With PET-MAD-S 1.6+D3(BJ) (machine-learned potential), we obtain for CdI2-type hafnium disulfide (ε_biax = +1.6% in the (0001) plane) an E_strained − E_unstrained of 5.566 meV/atom and an average in-plane stress (σ_xx + σ_yy)/2 (tensile > 0) of 2.432 GPa.

Calculations on rhombohedral Mn2Pt2SnSb in R3m with PBEsol yield a N(E) within ~0.2 eV of E_F of 0.417 states/eV per atom, a spin polarization around the Fermi energy of 22.54 % and a highest spin moment of any atom of 3.670 Bohr magnetons.

Calculations on orthorhombic Hf2WVO8 in Cmmm (ε_biax = -1% in the (100) plane) with r²SCAN yield a volume of 12 Å^3/atom.

With MS2, we obtain for rhombohedral antimony in R-3m (+0.5% uniaxial deformation along [11-20]) an E_strained − E_unstrained of 0.137 meV/atom and an axial stress under uniaxial loading (tensile positive) of 0.276 GPa.

Calculations on cubic TaNiSi in F-43m with PBE yield a bulk modulus of 187 GPa.

With PBEsol, we obtain for tetragonal SnMgS2 in P4mm an average electron effective mass of 0.35 mₑ.

With TPSS, we obtain for cubic ScGe2TaO6 in Fm-3m (at a pressure of 1.5 GPa) (remark: doubtful) a harmonic mean of the directional hole effective masses of 1.560 mₑ.

Calculations on rhombohedral Bi2RuFeO6 in R3 (ε_biax = -1.2% in the (0001) plane) with PBEsol yield a N(E) within ~0.2 eV of E_F of 0.675 states/eV per atom, a spin polarization around the Fermi energy of 24.85 %, a highest spin moment of any atom of 3.594 Bohr magnetons, an E_strained − E_unstrained of 2.519 meV/atom and an average in-plane stress (σ_xx + σ_yy)/2 (tensile > 0) of -2.657 GPa.

With PBE+U, we obtain for orthorhombic AgVF5 in Pnma a unit-cell parameter a of 5.867 Å, a unit cell dimension b of 8.349 Å and a cell length c of 9.276 Å.

With PBE, we obtain for Sn5Ge3 in P-43m a Vickers hardness predicted by an empirical model of 3.883 GPa, a polycrystalline longitudinal sound velocity of 3.816 km/s, a S-wave velocity of the polycrystalline material of 2.203 km/s and a θ_D from elastic constants of 229.9 K.

Calculations on orthorhombic WRuIr2O8 in Cmmm (ε_biax = -3% in the (100) plane) with PBE yield a volume of 11 Å^3/atom.

With HSE06@PBE, we obtain for Cs2Pb2Cl3I3 in Pmm2 (at 0.5 GPa) a computed energy band gap of 2.4 eV.

Calculations on orthorhombic Fe5Co2Pd2Ni in Amm2 (-2% uniaxial deformation along [100]) with EAM (force field) (remark: doubtful: it relaxed to a cell whose proportions differ from the given one's by over 8%) yield an E_strained − E_unstrained of 0.952 meV/atom and an axial stress under uniaxial loading (tensile positive) of -1.290 GPa.

In experiments on unstrained AgBr (rocksalt, Fm-3m), the electron mass is 0.288 m_e (polaron mass, cyclotron resonance). With WC, we obtain for bromargyrite (silver bromide) (ε_biax = +1% in the (111) plane) an average electron effective mass of 0.18 mₑ.

In the lab, unstrained MnCoGa2 (Fm-3m) shows a volume of 12.47 Å³/atom (diffraction). With PBEsol, we obtain for tetragonal MnCoGa2 in I4/mmm (-2.25% uniaxial deformation along [001]) a volume of 12 Å^3/atom.

Calculations on orthorhombic Pb3Si5 in Pmm2 (ε_biax = -2% in the (001) plane) with r²SCAN yield a unit-cell parameter a of 3.976 Å, a unit cell dimension b of 4.159 Å, a cell length c of 12.80 Å, a ρ_calc of 5.978 g/cm3, an average nearest-neighbor distance of 2.483 Å and a shortest Si–neighbor distance in the first coordination shell of 2.366 Å.

Calculations on Ga3BP3Sb in P3m1 with PET-OMat-S (machine-learned potential) yield a G_VRH of 35.34 GPa, an aggregate Young's modulus Y (VRH) of 91.41 GPa, an elastic stiffness coefficient c11 of 112.4 GPa, an elastic stiffness coefficient c12 of 45.15 GPa, an elastic stiffness coefficient c13 of 46.52 GPa and an elastic stiffness coefficient c33 of 175.4 GPa.

Calculations on Fe3Co2Cu7 in P-4m2 (at 16 GPa) with PBE yield a N(E) within ~0.4 eV of E_F of 0.854 states/eV per atom, a spin polarization around the Fermi energy of -60.22 % and a highest spin moment of any atom of 2.536 Bohr magnetons.

With PBEsol, we obtain for monoclinic Ru2Ni2Cu in C2/m a unit-cell parameter a of 8.569 Å, a unit cell dimension b of 2.581 Å, a cell length c of 6.247 Å, a ρ_calc of 10.70 g/cm3, an average nearest-neighbor distance of 2.489 Å and a ∠(a, c) of the conventional cell of 120.6 °.

Calculations on rhombohedral CdCuS2 in R3m with PBE yield a N(E) within ~0.2 eV of E_F of 0.595 states/eV per atom and a Fermi-surface average of v_F of 3.646 10⁵ m/s.

With r²SCAN, we obtain for monoclinic ordered HfSnS3.5Se0.5 in Cm a computed direct gap E_g,dir of 0.607 eV.

Calculations on rhombohedral SnCSi6 in R3m with PBE yield an elastic stiffness coefficient c44 of 53.01 GPa, a Poisson's ratio ν_H in the Hill approximation of 0.245, a Vickers hardness predicted by an empirical model of 8.531 GPa, a polycrystalline longitudinal sound velocity of 7.176 km/s, a S-wave velocity of the polycrystalline material of 4.170 km/s and a θ_D from elastic constants of 515.2 K.

With PBEsol, we obtain for hexagonal Y2SSe2 in P-6m2 ((0001) biaxial strain, ε_∥ = +2%, ε_⊥ = 0) an E_strained − E_unstrained of 11.41 meV/atom and an average in-plane stress (σ_xx + σ_yy)/2 (tensile > 0) of 3.086 GPa.

Calculations on Zn2Ge2AsP3 in C2 (at 1.5 GPa) with PBE yield a harmonic mean of the directional hole effective masses of 0.169 mₑ.